Within HSE06, Ag3InP2O8 in C2/m is found to have a volume of 12.8 Å^3/atom.
Within r²SCAN, TaNi4Al5 in P4/mmm ((001)-plane biaxial strain: +0.5%) is found to have a volume of 12.7 Å^3/atom.
Within HSE06, PdAuP2 in P-3m1 (at a pressure of 2 GPa) is found to have a volume of 16.6 Å^3/atom.
Within LDA, CsTlPdSe2 in Imm2 is found to have a volume of 27.7 Å^3/atom.
Na2IrF6 in P-31m (-0.5% biaxial strain in the (0001) plane) was studied in MACE-MPA-0 (machine-learned potential), where its volume equals 14.2 Å^3/atom.
Within r²SCAN+rVV10, YNiAl4Ge2 in R-3m is found to have a volume of 18.3 Å^3/atom.
IrCo4Ag in P3m1 was studied in optB86b-vdW, where its volume equals 12.5 Å^3/atom.
SrBaSb in I4/mmm was studied in r²SCAN, where its volume equals 39.8 Å^3/atom.
Experimentally, unstrained C4H5BrClN3 (P-1) has a volume of 11.97 Å³/atom (158 K, diffraction). Within rVV10, C4H5BrClN3 in P-1 ((001)-plane biaxial strain: +3%) is found to have a volume of 12.2 Å^3/atom.
Within PET-MAD-S 1.6 (machine-learned potential), Sc4ZrN5 in I4/m ((100)-plane biaxial strain: +1%) is found to have a volume of 11.6 Å^3/atom.
Within PBEsol, CaSiF6 in R-3 (+1% uniaxial strain along [0001]) (remark: doubtful: the pseudopotential, basis or grid may have caused an error) is found to have a volume of 14.0 Å^3/atom.
Within MACE-MPA-0 (machine-learned potential), Al3Ga4P6As in R3m is found to have a volume of 21.2 Å^3/atom.
Within rev-vdW-DF2, 1T-HfTe2 in P-3m1 (+0.8% uniaxial strain along [11-20]) is found to have a volume of 29.9 Å^3/atom.
Within r²SCAN, Zn4Pd6SnPb in C2/m is found to have a volume of 15.7 Å^3/atom.
SbInPAs in R3m (at a pressure of 1 GPa) was studied in rev-vdW-DF2, where its volume equals 29.4 Å^3/atom.
MoAl12 in Im-3 was studied in PET-OMat-S (machine-learned potential), where its volume equals 16.8 Å^3/atom.
ordered V3Te0.5Se0.5 in R-3 was studied in PBEsol, where its volume equals 13.5 Å^3/atom.
TiZrVTe6 in Cm was studied in r²SCAN+rVV10, where its volume equals 28.1 Å^3/atom.
CaZnBiSb in I4/mmm ((100)-plane biaxial strain: +1%) was studied in HSE06, where its volume equals 27.3 Å^3/atom.
Sn2ZrSSe5 in P3m1 was studied in rev-vdW-DF2, where its volume equals 26.0 Å^3/atom.
ordered AgTlS1.5Te0.25Se0.25 in P1 (uniaxial strain ∥ [001]: +3.6%) was studied in r²SCAN, where its volume equals 27.3 Å^3/atom.
Within HSE06, TiGa7 in Fm-3m ((001)-plane biaxial strain: -1%) is found to have a volume of 16.7 Å^3/atom.
Within PBEsol, AuAlTe2 in I-42d is found to have a volume of 29.5 Å^3/atom.
Within CHGNet 0.3.0 (machine-learned potential), Rb3ErV2O8 in P-3m1 ((11-20)-plane biaxial strain: +2.4%) (remark: not the ground state) is found to have a volume of 18.9 Å^3/atom.